Calculated properties

Crystal & Space group & Functional & Remark & Result & measured \\
\hline
Li$_4$Cu$_5$O$_{10}$ & C2/m, monoclinic & r2SCAN & - & largest site-resolved magnetic moment 0.30 μB; spontaneous magnetization 0.00 T; E(lowest non-FM order) − E(FM) -2.1 meV per magnetic atom & - \\
CoMnO$_2$(BO$_3$) & P2$_1$/c, monoclinic & r²SCAN+U & - & largest site-resolved magnetic moment 2.51 μB; spontaneous magnetization 0.00 T; E(lowest non-FM order) − E(FM) -15 meV per magnetic atom & - \\
FeSbO$_3$ & Pnma, orthorhombic & r²SCAN+U & - & largest site-resolved magnetic moment 3.95 μB; spontaneous magnetization 0.00 T; E(lowest non-FM order) − E(FM) -139.8 meV per magnetic atom & - \\
Nb$_2$MoO$_6$ & P2$_1$/c, monoclinic & r2SCAN & - & largest site-resolved magnetic moment 0.94 μB; spontaneous magnetization 0.00 T; E(lowest non-FM order) − E(FM) -115 meV per magnetic atom & - \\
NaLiCuOF$_2$ & P$\bar{1}$, triclinic & r2SCAN & - & largest site-resolved magnetic moment 0.62 μB; spontaneous magnetization 0.00 T; E(lowest non-FM order) − E(FM) -51 meV per magnetic atom & - \\
Sr$_2$V$_5$O$_9$ & P4/mmm, tetragonal & r2SCAN & the magnetic order is undecided & largest site-resolved magnetic moment 0.77 μB; spontaneous magnetization 0.01 T; magnitude of the spin polarization at the Fermi level 29 % & - \\
CePtAl & Imm2 & r2SCAN & the magnetic order is undecided & largest site-resolved magnetic moment 0.78 μB; spontaneous magnetization 0.15 T; magnitude of the spin polarization at the Fermi level 50 % & - \\
YCrSbO6 & Cc & r²SCAN+U & - & largest site-resolved magnetic moment 1.70 μB; spontaneous magnetization 0.21 T; E(lowest non-FM order) − E(FM) 1 meV per magnetic atom & - \\
LiMnOs₃ & Pbcm, #57 & r2SCAN & - & largest site-resolved magnetic moment 3.64 μB; spontaneous magnetization 0.00 T; magnitude of the spin polarization at the Fermi level 0.00 %; E(lowest non-FM order) − E(FM) -138 meV per magnetic atom & - \\
LaNi2O3(NO2) & P21 & r²SCAN+U & - & largest site-resolved magnetic moment 1.66 μB; spontaneous magnetization 0.00 T; E(lowest non-FM order) − E(FM) -90 meV per magnetic atom & - \\
RhNb$_2$O$_7$ & P1, triclinic & r²SCAN+rVV10 & - & largest site-resolved magnetic moment 0.41 μB; spontaneous magnetization 0.00 T; E(lowest non-FM order) − E(FM) -18 meV per magnetic atom & - \\
LiAlCr$_4$S$_8$ & F$\bar{4}$3m, cubic & r2SCAN & - & largest site-resolved magnetic moment 2.74 μB; spontaneous magnetization 0.00 T; E(lowest non-FM order) − E(FM) -4 meV per magnetic atom & - \\
MgOs2O6 & C2/m & r2SCAN & - & largest site-resolved magnetic moment 0.42 μB; spontaneous magnetization 0.00 T; E(lowest non-FM order) − E(FM) -43.1 meV per magnetic atom & - \\
FeTe & P6$_3$/mmc, hexagonal & r²SCAN+rVV10 & - & largest site-resolved magnetic moment 3.03 μB; spontaneous magnetization 0.00 T; magnitude of the spin polarization at the Fermi level 0.00 %; E(lowest non-FM order) − E(FM) -86.5 meV per magnetic atom & FeTe (P4/nmm): ordered moment 2 μB (for Fe, approximate, slightly off-stoichiometric) \\
eta-Mn$_3$N$_2$ & - & r²SCAN+rVV10 & - & largest site-resolved magnetic moment 3.36 μB; spontaneous magnetization 0.00 T; magnitude of the spin polarization at the Fermi level 0.00 %; E(lowest non-FM order) − E(FM) -257.9 meV per magnetic atom & ordered moment 3.4 μB (for Mn, 11 K, neutron powder diffraction) \\
U$_3$N$_5$ & P2$_1$/c, monoclinic & r2SCAN & - & largest site-resolved magnetic moment 0.98 μB; spontaneous magnetization 0.30 T; E(lowest non-FM order) − E(FM) 1 meV per magnetic atom & - \\
Al$_2$V$_2$S$_5$ & R$\bar{3}$m, rhombohedral & r²SCAN+rVV10 & - & largest site-resolved magnetic moment 2.32 μB; spontaneous magnetization 0.00 T; E(lowest non-FM order) − E(FM) -135 meV per magnetic atom & - \\
NbFe2Rh3 & P4mm & r2SCAN & the magnetic order is undecided & largest site-resolved magnetic moment 3.13 μB; spontaneous magnetization 0.81 T; magnitude of the spin polarization at the Fermi level 21 %; E(lowest non-FM order) − E(FM) 0.0 meV per magnetic atom & - \\
W$_2$Mo$_2$Mn & P4/nmm, tetragonal & r2SCAN & - & largest site-resolved magnetic moment 3.88 μB; spontaneous magnetization 0.00 T; magnitude of the spin polarization at the Fermi level 0.00 % & - \\
FeIn2Th4RuAs2O10 & P-4m2 & r²SCANh & the magnetic order is undecided & largest site-resolved magnetic moment 2.79 μB; spontaneous magnetization 0.00 T & - \\
ZrV$_2$O$_5$ & P2$_1$/c, monoclinic & r²SCAN+U+rVV10 & - & largest site-resolved magnetic moment 1.48 μB; spontaneous magnetization 0.00 T; E(lowest non-FM order) − E(FM) -10 meV per magnetic atom & - \\
CaCu$_2$Co$_2$AuGe$_2$O$_{12}$ & Pnnn, orthorhombic & HSE06 & - & largest site-resolved magnetic moment 0.74 μB; spontaneous magnetization 0.06 T; E(lowest non-FM order) − E(FM) 6 meV per magnetic atom & - \\
Mn2CuAl & Fm-3m & r2SCAN & - & largest site-resolved magnetic moment 3.65 μB; spontaneous magnetization 0.00 T; magnitude of the spin polarization at the Fermi level 0.00 %; E(lowest non-FM order) − E(FM) -15 meV per magnetic atom & - \\
LaMnNi2 & P2/c & r2SCAN & - & largest site-resolved magnetic moment 3.64 μB; spontaneous magnetization 0.00 T; magnitude of the spin polarization at the Fermi level 0.00 % & - \\
Co$_2$Al$_2$S$_5$ & Pm, monoclinic & r²SCAN+rVV10 & - & largest site-resolved magnetic moment 2.22 μB; spontaneous magnetization 0.00 T; E(lowest non-FM order) − E(FM) -165.3 meV per magnetic atom & - \\
FeCN4H7S & P-1 & r²SCAN+rVV10 & - & largest site-resolved magnetic moment 3.17 μB; spontaneous magnetization 0.00 T; E(lowest non-FM order) − E(FM) -431 meV per magnetic atom & - \\
PaMn$_2$GaGe & I4mm, tetragonal & r2SCAN & - & largest site-resolved magnetic moment 3.55 μB; spontaneous magnetization 0.00 T; magnitude of the spin polarization at the Fermi level 0.00 %; E(lowest non-FM order) − E(FM) -83 meV per magnetic atom & - \\
ScCo$_2$Sn & I4/mmm, tetragonal & r2SCAN & the magnetic order is undecided & largest site-resolved magnetic moment 1.31 μB; spontaneous magnetization 0.00 T; magnitude of the spin polarization at the Fermi level 0.00 %; E(lowest non-FM order) − E(FM) -42 meV per magnetic atom & ScCo2Sn (Fm-3m): saturation moment per atom 0.255 μB (at 4.2 or 5 K); ScCo2Sn (Fm-3m): ordered moment 0.55 μB (for Co, magnetization at 5 K) \\
Ni$_3$(PO$_4$)$_2$ & P2$_1$/c, monoclinic & r²SCAN+U & - & largest site-resolved magnetic moment 1.75 μB; spontaneous magnetization 0.00 T; E(lowest non-FM order) − E(FM) -6 meV per magnetic atom & - \\
Ba$_3$Ti$_6$Ta$_2$O$_{21}$ & P6$_3$/mcm, hexagonal & r2SCAN & the magnetic order is undecided & largest site-resolved magnetic moment 0.14 μB; spontaneous magnetization 0.06 T; magnitude of the spin polarization at the Fermi level 100 % & - \\
Fe$_4$Co$_3$NiSi$_{16}$ & P4/mmm, tetragonal & r2SCAN & - & largest site-resolved magnetic moment 0.66 μB; spontaneous magnetization 0.00 T; magnitude of the spin polarization at the Fermi level 0.00 %; E(lowest non-FM order) − E(FM) -6 meV per magnetic atom & - \\
FePd$_2$ & Pnma, orthorhombic & r2SCAN & - & largest site-resolved magnetic moment 3.49 μB; spontaneous magnetization 1.11 T; magnitude of the spin polarization at the Fermi level 70 %; E(lowest non-FM order) − E(FM) 67 meV per magnetic atom & - \\